Computed values

## Sn2CGe (space group R3m), (11-20) surface, 5.9 Å film
DFT-PBEsol results
γ_surf: 0.42 J m-2

## WNbS3Te (space group P3m1)
PBE+D3(BJ) results
remark: doubtful
density of states within about 0.4 eV of the Fermi energy: 0.480 states/eV per atom

## cubic perovskite BaSnO3
DFT-PBEsol results
heat of formation: -2.34 eV/atom

## L12 NbRu3(111) surface, film thickness 9.0 Å
DFT-PBE results
WF: 4.65 eV

## Sb4SSe2Te3 (space group Cm), 2D sheet, 1 layer thick
PET-MAD-S 1.6+D3(BJ) (machine-learned potential) results
heat of formation: -0.17 eV/atom

## In3AlGaP5(010) surface (space group Cm), film thickness 6.0 Å
r2SCAN+rVV10 results
E_vac − E_CBM: 4.71 eV

## WMoTe4 (space group P-6m2), V substituting for W, 1 in 4
rev-vdW-DF2 results
length of lattice vector a: 3.544 Å
length of lattice vector c: 13.94 Å
average bond length at the dopant site (6 nearest neighbors): 2.691 Å
relative change in volume per atom: -0.595 %

## GeSi4 (space group Cm), neutral Vac_Si (site 2 of 5), 30-atom simulation cell
DFT-PBEsol results
mean outward NN displacement Δr around the defect: -0.398 Å
maximum atomic displacement in the host lattice: 0.459 Å

## Be2MgZn2O5 (space group Cm)
MACE-MPA-0+D3(BJ) (machine-learned potential) results
shear sound speed (polycrystalline): 3.788 km s⁻¹
Debye characteristic temperature from elastic data: 592.0 K

## Hf4AgZnAl2Ga4 (space group P-1)
DFT-PBEsol results
crystallographic density Dx: 10.11 g cm⁻³
mean nearest-neighbour distance: 2.728 Å
length of lattice vector a: 5.164 Å
cell length b: 5.195 Å
length of lattice vector c: 9.063 Å
average distance d_avg from Al to the 6 nearest atoms: 2.605 Å

## orthorhombic LaTaO4
DFT-HSE06 results
computed band gap: 4.97 eV

## ZrTa2Si6(001) surface (space group C222), film thickness 6.7 Å
DFT-r2SCAN results
remark: doubtful: it includes the strain energy of another functional's geometry
γ_surf: 2.48 J m-2

## ZrTiSi2 (space group Pmn21), (100) surface, 7.4 Å film
DFT-PBE results
WF: 3.80 eV

## BN (space group Cmc21), Si substituting for N, under +1% of biaxial strain in the (11-20) plane, 1 in 16
PBE0@PBE results
computed largest eigenvalue gap in the neighborhood of the Fermi level: 3.124 eV
computed electronic gap between occupied and empty levels: 1.746 eV
M_tot per cell: 1 μB
highest spin magnetic moment among all atomic sites: 0.196 μB
lab value: undoped BN (phase not stated): band gap = 6.4 eV (300 K, indirect)

## Ga5As4Sb(11-20) surface (space group R3m), film thickness 8.3 Å
DFT-PBE results
γ_surf: 0.48 J m-2

## Ga5AlN6 (space group Cm)
HSE06@PBE results
computed largest eigenvalue gap in the neighborhood of the Fermi level: 3.373 eV
computed electronic gap between occupied and empty levels: 3.373 eV

## TiMoN (space group I-4m2), (100) surface, 8.5 Å film
DFT (LDA) results
remark: doubtful: it includes the strain energy of another functional's geometry
γ_surf: 2.36 J m-2

## GeBiTe2(11-20) surface (space group R-3m), film thickness 6.2 Å
PET-OMAD-S (machine-learned potential) results
γ_surf: 0.48 J m-2

## gamma-GaSe (space group R3m), neutral Ga_Se (site 1 of 2), 52-atom simulation cell
PBE+D3(BJ) results
M_tot per cell: 0.996 μB
highest spin magnetic moment among all atomic sites: 0.106 μB

## ZnN2H4Se (space group P21), Cd substituting for Zn, 1 in 4
WC results
remark: doubtful: it includes the strain energy of another functional's geometry
substitutional energy: 0.40 eV

## CdZnTe2(11-20) surface (space group R3m), film thickness 9.0 Å
DFT-r2SCAN results
remark: doubtful: it includes the strain energy of another functional's geometry
γ_surf: 0.26 J m-2

## InAlAsBi (space group R3m), (11-20) surface, 20.1 Å film
r2SCAN+D3(BJ) results
ionisation energy: 4.68 eV

## LuF3 (space group P-3m1)
DFT-PBEsol results
computed lowest direct bandgap: 6.675 eV

## Si5GeN8 (space group Pm)
HSE06@PBE results
computed largest eigenvalue gap in the neighborhood of the Fermi level: 5.636 eV
computed electronic gap between occupied and empty levels: 5.636 eV

## SnGeSb2 (space group P-3m1)
DFT-r2SCAN results
remark: doubtful: it includes the strain energy of another functional's geometry
excess enthalpy over a mechanical mixture of P63/mmc GeSb and P63/mmc SnSb: 10.51 meV atom⁻¹

## CdGeSe3 (space group R3m), sheet, 1 layer
rVV10 results
mean nearest-neighbour distance: 2.693 Å
separation of the outermost nuclei along the surface normal: 6.718 Å
length of lattice vector a: 3.819 Å

## AlBN2 (space group P-4m2)
DFT-PBE results
static relative permittivity: 10.6

## Si2CGe (space group Pmn21), (100) surface, 5.1 Å film
DFT-PBEsol results
WF: 4.87 eV

## IrPtSi2 (space group Pmn21), (100) surface, 7.1 Å film
DFT (LDA) results
WF: 5.14 eV

## B2 AlRu
DFT (LDA) results
V/N: 12.9 Å3/atom
lab value: volume = 13.39 Å³/atom (diffraction)

## WMo2 (space group Fmmm)
PW91 results
density of states within about 0.2 eV of the Fermi energy: 0.591 states/eV per atom

## Zn4S3Te(11-20) surface (space group P3m1), film thickness 7.8 Å
DFT-r2SCAN results
E_vac − E_CBM: 3.22 eV